r²SCAN+rVV10 run on monoclinic HgCs2I4 (0 1 0) surface (P21/m), I-terminated, with Cs2HgI2 beneath finished: half the trace of the surface stress tensor (tensile positive) = -0.1 N/m
r²SCAN with HSE06 band edges run on defect chalcopyrite Ga2ZnSe4 (I-4), N atom occupying a Se lattice site (remark: further charges may be stable) finished: emission FWHM at room temperature for electron capture in charge state 0 = 0.36 eV
r²SCAN run on monoclinic AgGeSiP3 (0 0 1) surface (Cm), P-terminated, with Ge beneath and, on the other side, Ag-terminated, with P beneath finished: mean surface energy γ = 0.67 J/m^2, mean tensile surface stress averaged over in-plane directions = 1.7 N/m
r²SCAN+rVV10 with HSE06 band edges run on Ca2BiF (P21/c), Bi on F's site finished: number of singly occupied orbitals in the +2 charge state = 0.00, number of singly occupied orbitals in the +1 charge state = 1, number of singly occupied orbitals in the 0 charge state = 0.00, number of singly occupied orbitals in the -1 charge state = 1
r²SCAN with HSE06 band edges run on monoclinic Pt2CuS4 (P2/m), Se atom occupying a S lattice site, 2n position, fractional coordinates 0.24, 0.5, 0.78, growth limit with the lowest E_form for this defect finished: formation energy with the Fermi level at midgap = 0.02 eV
r²SCAN+U run on wurtzite CoO (P63mc) finished: atomic volume = 12 Å3/atom; vs expt.: CoO (Fm-3m): volume 9.68 Å³/atom (diffraction)
HSE06 run on monoclinic ZrO2 (P21/c), Mg on Zr's site next to Y on Zr's site (remark: the host may rearrange around Mg_Zr–Y_Zr(+1)) finished: total magnetization for charge state q = +1 = 2 Bohr magnetons
r²SCAN with HSE06 band edges run on rutile HfO2 (P42/mnm), vacant O site (remark: further charges may be stable) finished: number of singly occupied orbitals in the +2 charge state = 0.00, number of singly occupied orbitals in the +1 charge state = 1, number of singly occupied orbitals in the 0 charge state = 0.00
r²SCAN run on monoclinic PdMg2F8 (0 0 1) surface (C2/m), terminated by 2 F, with MgF2 beneath finished: E − E_VBM of occupied surface states = 0.50 eV, half the trace of the surface stress tensor (tensile positive) = 1.4 N/m
r²SCAN+rVV10 run on orthorhombic FeTe (0 0 1) surface (Cmme), Te-terminated, with 2 Fe beneath finished: on-site magnetic moment μ of the outermost Fe atoms = 3.07 Bohr magnetons
r²SCAN+rVV10 run on monoclinic ScSbSe3 (P21/m) finished: ionization potential of the 2D sheet = 5.56 eV, monolayer electron affinity = 4.60 eV, layer thickness z_max − z_min from atomic coordinates = 6.62 Å, bulk layer spacing d = 9.66 Å, shortest interlayer contact distance d_min = 3.83 Å
r²SCAN+rVV10 run on orthorhombic ordered Cd0.5Zn0.5Se (1 0 0) surface (Pmn21), CdZnSe2-terminated, with CdZnSe2 beneath, from the bulk band edges finished: VBM depth below vacuum = 5.8 eV
r²SCAN with HSE06 band edges run on monoclinic NbAlSr4O8 (P21/c), vacant Nb site (remark: further charges may be stable) finished: (+3/+2) triple donor level above the valence band = 0.44 eV, (+3/+2) triple donor level below the conduction band = 4.16 eV, (+2/+1) double donor level above the valence band = 0.83 eV, (+2/+1) double donor level below the conduction band = 3.77 eV, (+1/0) donor level above the valence band = 1.01 eV, donor ionization energy (+1/0) = 3.59 eV
r²SCAN with HSE06 band edges run on trigonal SnCu2BaS4 (P3121), K atom occupying a Ba lattice site, growth conditions giving the lowest defect formation energy finished: formation energy with the Fermi level at midgap = 0.15 eV
r²SCAN run on tetragonal ordered Mg0.25Zn0.75Se (I-42m), neutral vacant Zn site, 2b position, fractional coordinates (0, 0, 0.5), zinc-rich conditions finished: defect formation energy = 4.0 eV
HSE06 run on β-Ga2O3 (C2/m), Fe on Ga's site next to S on O's site (remark: Fe_Ga–S_O(+4) may not be converged) finished: total magnetization for charge state q = +4 = 5 Bohr magnetons
r²SCAN+rVV10 with HSE06 band edges run on monoclinic Zn3TeSe2 (Cc), vacant Se site, crystallographic site 4a located at 0.39, 0.42, 0.13 (remark: further charges may be stable) finished: (+2/0) transition level above the valence band = 0.94 eV, (+2/0) transition level below the conduction band = 1.34 eV
r²SCAN+rVV10 with HSE06 band edges run on 2H-WTe2 (P63/mmc), Sb on Te's site, in the growth that favours it most finished: ΔEf(q = 0) with the Fermi energy at the VBM = 1.50 eV, ΔEf(q = -1) with the Fermi energy at the VBM = 1.59 eV
r²SCAN run on LaAlGe (I41md), dilute Bi solute (remark: it replaces Ge; with a chemical potential of -1.18 eV for the replaced atom) finished: enthalpy of solution from the pure element = 0.09 eV
r²SCAN+rVV10 run on tetragonal ordered Mg0.25Cd0.25Zn0.5Te (I-42m) finished: minimum Zn–Te interatomic distance = 2.65 Å, minimum Mg–Te interatomic distance = 2.77 Å, minimum Cd–Te interatomic distance = 2.81 Å
r²SCAN+U run on hexagonal ScMnO3 finished: atomic volume = 11 Å3/atom
DD-RSH-CAM run on monoclinic SbAs3Se6 (P21/m), H interstitial finished: (+1/-1) transition level above the valence band = 0.72 eV, (+1/-1) transition level below the conduction band = 0.15 eV
HSE06 run on hexagonal Li2O2 (P63/mmc), vacant Li site, 2c position, (x, y, z) = (1/3, 2/3, 0.25) finished: acceptor ionization energy (0/-1) = 0.83 eV, (0/-1) acceptor level below the conduction band = 3.61 eV
r²SCAN run on wurtzite-stannite CdCu2SiS4 (1 1 0) surface, CdS-terminated, with CuS beneath finished: γ_surf = 0.3 J/m^2
r²SCAN+rVV10 with HSE06 band edges run on orthorhombic InMg2LiSe4 (Pmn21), Li on the Mg site finished: acceptor ionization energy (0/-1) = 0.83 eV, (0/-1) acceptor level below the conduction band = 2.28 eV
r²SCAN with HSE06 band edges run on cotunnite-type CaH2 (Pnma), H vacancy, site 4c at 0.36 0.25 0.43 (remark: further charges may be stable) finished: (+1/0) donor level above the valence band = 2.73 eV, donor ionization energy (+1/0) = 1.32 eV, acceptor ionization energy (0/-1) = 3.97 eV, (0/-1) acceptor level below the conduction band = 0.08 eV
r²SCAN+U run on triclinic SrCaCoP2O8 (0 0 1) surface (P-1), Co-terminated, with O beneath, from the bulk band edges finished: VBM depth below vacuum = 5.6 eV
r²SCAN run on hexagonal Ti3S4 (11-20) surface (P63/m), terminated by half a plane of S, with Ti beneath finished: work function Φ = 4.5 eV
r²SCAN run on beta-Si3N4 (P63/m), Hf on Si's site next to a vacancy of Si (remark: Hf_Si–v_Si(0) can rearrange into a lower defect; the host may rearrange around Hf_Si–v_Si(0); Hf_Si–v_Si can rearrange into a lower defect; v_Si can rearrange into a lower defect) finished: association energy for (Hf_{Si}–Va_{Si})^0 formed from Hf_{Si}^0 + Va_{Si}^0 (energy released on pairing) = 1.88 eV
r²SCAN run on beta-AlAgO2 finished: minimum Al–O interatomic distance = 1.75 Å, minimum Ag–O interatomic distance = 2.34 Å
r²SCAN+rVV10 run on rhombohedral IrLa8Se4S3 (0001) surface (R-3m), terminated by 4 La, with IrS3 beneath finished: work function Φ = 3.4 eV
r²SCAN run on hexagonal PdMgSm (10-10) surface (P-62m), Sm-terminated, with Pd beneath finished: Sm surface-atom displacement along the outward normal, referenced to the slab center = -0.20 Å